Simulation summary

compound & symmetry & method & remark & energy of formation [eV per atom] & experimental value \\
\hline
tetragonal Mg2Pd2Y & #139 & PBEsol & - & -0.59 & - \\
AuHg2GaS4 & I-42m & PET-OMat-S (machine-learned potential) & - & -0.25 & - \\
ZnSiO3 & Amm2 & revTPSS & - & -2.16 & ZnSiO3 (phase not stated): formation enthalpy -1262 kJ/mol \\
tetragonal BeMnO4Zn2 & #121 & MS0 & doubtful: it includes the strain energy of another functional's geometry & -1.88 & - \\
Mg4STe3 & Amm2 & vdW-DF-C09 & - & -0.99 & - \\
monoclinic S5TeZn6 & #8 & optPBE-vdW & doubtful: it includes the strain energy of another functional's geometry & -0.81 & - \\
orthorhombic CdPbS3Sn & #31 & rev-vdW-DF2 & - & -0.63 & - \\
hexagonal As2Ba3Bi & #189 & r2SCAN+D3(BJ) & - & -1.20 & - \\
tetragonal AlBaGa2Zn & #119 & optB88-vdW & doubtful: it includes the strain energy of another functional's geometry & -0.43 & - \\
tetragonal CuRh4 & #87 & PBEsol & - & 0.05 & - \\
orthorhombic Ag2PS3 (silver hexathiohypodiphosphate) & #44 & PBEsol & - & -0.15 & - \\
tetragonal Ca2O6PtTi & #87 & HSE06 & - & -2.41 & - \\
Sr2ZnSbBi & Pmmn & PET-OMAD-S+D3(BJ) (machine-learned potential) & - & -0.79 & - \\
L10 IrTa & - & LDA & - & -0.62 & - \\
rhombohedral Mo3Sn2V3 & #155 & MACE-MPA-0 (machine-learned potential) & - & -0.05 & - \\
NbTiAl & Imma & PET-OMat-S (machine-learned potential) & - & -0.14 & - \\
tetragonal BeCu2Se4Si & #121 & optPBE-vdW & - & -0.39 & - \\
monoclinic Cu4PbS6Sn & #8 & LDA & doubtful: it includes the strain energy of another functional's geometry & -0.37 & - \\
Sc2MnOs2Sn & P-3m1 & r2SCAN+rVV10 & - & -0.30 & - \\
Mg3Nb2O8 & R-3m & r2SCAN+D3(BJ) & - & -2.94 & - \\
tetragonal CdNbNi2 & #123 & HSE06 & - & -0.02 & - \\
rhombohedral AsCdGaSe & #160 & WC & - & -0.40 & - \\
tetragonal GaSc3 & #139 & r2SCAN & - & -0.32 & - \\
L12 TiNi3 & Pm-3m & MACE-MPA-0 (machine-learned potential) & - & -0.46 & TiNi3 (hexagonal, P63/mmc): formation enthalpy -33.5 kcal/mol (298 K) \\
cubic CoZn & #221 & RPA@PBEsol & doubtful: it includes the strain energy of another functional's geometry & 0.04 & - \\
Sr2PtZn & R3m & PET-OMAD-S (machine-learned potential) & - & -0.58 & - \\
tetragonal CoSc2 & #140 & BLYP & - & -0.34 & formation enthalpy -80.2 kJ/mol, or -0.277 eV per atom (give or take 0.02, by direct synthesis calorimetry) \\
Heusler TiCu2In & Fm-3m & PBEsol & - & -0.15 & - \\
orthorhombic AlBrH & #71 & r2SCAN & doubtful: it relaxed to a cell whose proportions differ from the given one's by over 8% & -0.13 & - \\
cubic MgSe4Zn3 & #215 & PBEsol & - & -0.79 & - \\
tetragonal Au4BiCd2Sb2Sn3 & #121 & MS1 & - & -0.17 & - \\
A15 GeMo3 & - & mBEEF & - & -0.18 & formation enthalpy -21 kJ/mol \\